Simulation summary

Compound & Space group & Functional & Cell volume per atom [Å3/atom] & measured \\
\hline
Br2 Cu3 O4 Sr2 & I4/mmm, no. 139 & DFT-PBEsol & 18.0 & volume = 18.22 Å³/atom (diffraction) \\